Simulation summary

At the DFT-PBE level, Co2PdSi6 in P-3m1 shows an average DOS within approximately ±0.2 eV of the Fermi level of 0.249 states/eV per atom.
At the DFT-PBE level, Pb6S3SeTe2 in C2/m (uniaxially strained by +1.6% along [100]) shows a strain energy per atom of 1.114 meV per atom and a σ_uniaxial (tensile > 0) of 0.749 GPa.
According to DFT-PBEsol, IrPtGeSi in Pmn21 has a volume per atom of 15.1 Å³ per atom.
According to SevenNet-l3i5 (machine-learned potential), Ba2ZrTiO6 in P4/mmm has a frequency of the lowest Γ-point optical mode (negative values denote imaginary frequencies) of -303.3 1/cm.
At the DFT-HSE06 level, La2ScFeO6 in P4/mmm (at 5 GPa) (remark: doubtful) shows a magnetic moment per atom of 0.20 Bohr magnetons per atom.
According to HSE06@PBE, silicon dioxide (SiO2) in I-4 ((110)-plane biaxial strain: +1.5%, cell clamped out of plane) has a calculated direct gap E_g,dir of 7.320 eV. Measurements on unstrained SiO2 (P42/mnm) find an optical gap of 8.75 eV (single crystal, 290 K, optical absorption threshold).
At the PET-MAD-S 1.6 (machine-learned potential) level, ordered Zr1.5Hf1.5N4 in Imm2 shows a modulus of rigidity (Hill average) of 102.3 GPa and a VRH-averaged elastic modulus E of 265.7 GPa.
According to MACE-MPA-0 (machine-learned potential), MnHgS2 in P3m1 (remark: not the ground state; without LO-TO splitting) has a top zone-centre optical mode of 279 1/cm.
According to DFT-PBE, InGa2AlO6 in Cm ((010) biaxial strain, ε = +1%) has an electron band mass of 0.25 m_e.
At the DFT-r2SCAN level, ordered W0.5Mo0.5Co3 in P-6m2 shows an average DOS within approximately ±0.2 eV of the Fermi level of 0.609 states/eV per atom, a spin polarisation in the vicinity of the Fermi level of 17.28 % and a maximum atom-resolved spin moment of 0.807 μB.
At the optB88-vdW level, protactinium oxytribromide (PaOBr3) in C2/m (remark: doubtful: it includes the strain energy of another functional's geometry) shows an E_f of -2.44 eV per atom.
At the DFT-PBEsol level, NbVO4 in Pmn2_1 shows a volume per atom of 10.9 Å³ per atom.
According to DFT-PBEsol, ordered CoGa0.5Al0.5 in P4/mmm (uniaxially strained by +3% along [110]) (remark: without LO-TO splitting) has a top zone-centre optical mode of 364 1/cm.
According to DFT-PBE, Mg2Pb3Se5 in I4/mmm (uniaxially strained by +0.8% along [100]) has a volume per atom of 27.0 Å³ per atom.
At the DFT-PBEsol level, ScLaBiAlO6 in R3 shows a hole eff. mass (directional harmonic avg.) of 2.169 m_e.
At the DFT-PBEsol level, Fe3Co in P4/mmm shows a unit cell dimension a of 3.967 Å, a lattice constant c of 2.789 Å, a density ρ of 8.566 g/cm³ and an average nearest-neighbor distance of 2.425 Å.
According to PET-OMat-S (machine-learned potential), ordered AlSb0.5As0.5 in R3m ((0001) biaxial strain, ε = -2.4%) has a strain energy per atom of 12.00 meV per atom and an average in-plane normal stress (+ tensile, − compressive) of -3.098 GPa.
At the DFT-PBE level, scandium orthophosphate (ScPO4) in I-4 (remark: without LO-TO splitting) shows a top zone-centre optical mode of 1057 1/cm.
At the r2SCANh level, ScAuSTe in Pmm2 shows a calculated direct gap E_g,dir of 0.756 eV.
According to DFT-PBEsol, HfWO5 in Pm (+2.4% shear, axes [010] and [001]) has a hole eff. mass (directional harmonic avg.) of 2.156 m_e, a strain energy per atom of 1.051 meV per atom and a τ of 1.117 GPa.
At the DFT-PBEsol level, Rb2OsBr6 in Fm-3m (remark: without LO-TO splitting) shows a top zone-centre optical mode of 222 1/cm.
According to DFT-r2SCAN, SrPbIr2O6 in Pmn21 has a calculated band gap of 0.00 eV.
At the DFT-PBEsol level, GaAl2PAs2 in Cm (-1.5% biaxial strain in the (001) plane) shows a unit cell dimension a of 12.94 Å, a cell parameter along the b axis of 3.903 Å, a lattice constant c of 5.656 Å, a density ρ of 3.907 g/cm³, an average nearest-neighbor distance of 2.382 Å and a smallest first-neighbour distance of phosphorus of 2.350 Å.
According to DFT-r2SCAN, ordered W0.5Mo0.5Al5 in P312 (pressure: 12 GPa) has a volume per atom of 14.0 Å³ per atom.
At the DFT-PBE level, ordered In0.5Ga1.5O3 in Cm ((001) biaxial strain, ε = +1%) shows a strain energy per atom of 1.858 meV per atom and an average in-plane normal stress (+ tensile, − compressive) of 2.752 GPa.
At the SevenNet-0 (machine-learned potential) level, W2MoCrN4 in P-3m1 shows a modulus of rigidity (Hill average) of 68.54 GPa, a VRH-averaged elastic modulus E of 194.1 GPa, a C11 of 547.0 GPa, a C12 of 374.6 GPa, a C13 of 227.5 GPa and a C33 of 711.1 GPa.
According to DFT (LDA), ZrSiGe2 in Amm2 has an E_f of -0.14 eV per atom.
According to DFT-r2SCAN, Be2Ir4GaAl in R-3m ((0001) biaxial strain, ε = +1.6%) has a calculated band gap of 0.00 eV.
At the DFT-PBEsol level, CaPbF4 in R-3m shows a static ε_r of 15.4.
At the DFT-r2SCAN level, HfMoN2 in P-3m1 (uniaxially strained by +1.5% along [1-100]) shows a unit cell dimension a of 2.988 Å, a lattice constant c of 5.737 Å, a density ρ of 11.43 g/cm³, an average nearest-neighbor distance of 2.234 Å, a smallest first-neighbour distance of nitrogen of 2.231 Å and a maximum first-shell N–neighbour separation r_max of 2.246 Å.
According to SevenNet-0 (machine-learned potential), TiWNb2Co8 in P3m1 has a bulk modulus B_0 of 213 GPa.
At the DFT-PBE level, Sr3Ni8Sn4 in P6_3mc shows a unit cell dimension a of 9.115 Å and a lattice constant c of 7.696 Å.